Calculated properties

With WC, we obtain for CrMn2Ru (space group #225) (with the lattice vectors of CrMn2Ni) (remark: doubtful: a control may not isolate what it is meant to, or may not be quite as described) an electronic DOS in a window of about ±0.2 eV centered on the Fermi energy of 0.728 states/eV per atom, a ⟨v_F⟩ of 2.147 10⁵ m/s, a degree of spin polarisation around E_F of 73.41 % and a maximum site-projected spin moment of 2.895 μB. With PBEsol+SOC, we obtain for ScTiW4 (space group #216) an electronic DOS in a window of about ±0.2 eV centered on the Fermi energy of 0.711 states/eV per atom. With HSEsol, we obtain for La2Ni2GeAs (space group #187) an electronic DOS in a window of about ±0.2 eV centered on the Fermi energy of 0.373 states/eV per atom. With vdW-DF3-opt2, we obtain for Y2AuZn (space group #6) an electronic DOS in a window of about ±0.2 eV centered on the Fermi energy of 0.811 states/eV per atom and a ⟨v_F⟩ of 2.712 10⁵ m/s. With MS-B86bl, we obtain for YZn2Al (space group #166) an electronic DOS in a window of about ±0.2 eV centered on the Fermi energy of 0.483 states/eV per atom and a ⟨v_F⟩ of 6.565 10⁵ m/s. Calculations on AgZrZn2 (space group #38) (with the lattice vectors of MgZrZn2) with DFT-PBEsol yield an electronic DOS in a window of about ±0.2 eV centered on the Fermi energy of 0.613 states/eV per atom, a ⟨v_F⟩ of 3.801 10⁵ m/s, a ħω_p (directional average) of 3.835 eV and a directionally averaged resistivity–mean free path product of 14.82 10⁻¹⁶ Ω m². With TM, we obtain for HfW2VC4 (space group #123) an electronic DOS in a window of about ±0.2 eV centered on the Fermi energy of 0.444 states/eV per atom. With DFT (r2SCAN), we obtain for hexagonal FeGe (uniaxial strain ∥ [1-100]: -1.2%) an electronic DOS in a window of about ±0.2 eV centered on the Fermi energy of 0.526 states/eV per atom, a degree of spin polarisation around E_F of 2.22 %, a maximum site-projected spin moment of 2.375 μB, a strain energy of 1.411 meV/atom and a uniaxial stress (+ tensile, − compressive) of -2.647 GPa. When unstrained FeGe (B35-type hexagonal kagome (CoSn type), P6/mmm) is measured, the ordered moment is 1.5 μB (single crystal, for Fe, neutron scattering).